DFT (LDA) predicts that Na-site Cd (CdNa) in Sn5Na in P-421m (1 in 4) has a density of states within about 0.4 eV of the Fermi level of 0.286 states/eV per atom.
DFT (PBEsol) gives a sheet of Pb3Br4Cl2 an electron affinity of 4.47 eV.
Experiment gives Sn (I4/mmm) a volume of 29.51 Å³/atom (diffraction). DFT (PBE) gives body-centered tetragonal Sn in I4/mmm (remark: doubtful) a volume of 27.7 Å³ per atom.
DFT (PBE) gives As-site P (PAs) in CuAgMg2As2 in P-4m2 (1 in 8) a substitution energy of -0.03 eV.
Experimentally, Ta2O5 (phase not stated) has a formation enthalpy of -486 kcal/mol (298 K). SCAN gives Ta2O5 in Cmmm (remark: doubtful: it includes the strain energy of another functional's geometry) a formation energy of -3.08 eV per atom.
Measurements on ZnO (P63mc) find an ionisation energy of 7.3 eV (n-type, photoelectric emission). DFT (r2SCAN) predicts that the B3 ZnO(110) surface (9.7 Å film) has an ionization energy of 6.09 eV.
DFT (PBEsol) predicts that the PdPtSi(100) surface in I-4m2 (6.1 Å film) has a computed band gap of 0.00 eV.
Experimentally, Ti (phase not stated) has a mean surface energy of 1.69 J/m² (solid-vapor, at the melting point). MEAM (force field) predicts that the Ti(10-10) surface in P6/mmm (6.6 Å film) has a surface energy of 2.79 J/m².
HSE06@PBE gives the AlGa2P3(11-20) surface in P3m1 (3.9 Å film) an electron affinity of 3.49 eV.
SevenNet-l3i5+D3(BJ) (machine-learned potential) predicts that BiSb3S2Te4 in Cm has a shear modulus (Hill average) of 16.74 GPa, a Young's modulus (Hill average) of 43.71 GPa and a highest zone-centre vibration of the computed cell of 199.2 cm⁻¹.
DFT (PBE) predicts that Sn2AgCu2Co3 in Pmm2 (remark: doubtful: it includes the strain energy of another functional's geometry) has an energy of mixing from Co3Cu3Sn2 and Co3Ag3Sn2 in the Pmm2 structure of 5.183 meV/atom.
DFT (PBEsol) predicts that a neutral vacancy on the Se sublattice (VSe) (site 2 of 2) in ordered PbS0.5Se0.5 in P2/m (24-atom cell) has a mean outward shift of the defect site's first shell of neighbours of -0.104 Å and a largest shift of a host atom of 0.128 Å.
When the (110) surface of Mo (Im-3m) is measured, the work function is 4.95 eV ((110) face). DFT (PBE) gives the (110) surface of Mo in Im-3m (6.7 Å film) a work function of 4.74 eV.
DFT (PBE) gives Mo-site Ti (TiMo) (6-fold site) in Al2Mo3Nb3C4 in P-3m1 (16.7% Ti) a density of states within about 0.4 eV of the Fermi level of 0.438 states/eV per atom.
DFT (PBEsol) predicts that AlGa2BAs4 in P3m1 has a volume of 20.4 Å³ per atom.
WC predicts that the WTaN2(100) surface in Pmn21 (4.6 Å film) has a work function of 3.39 eV.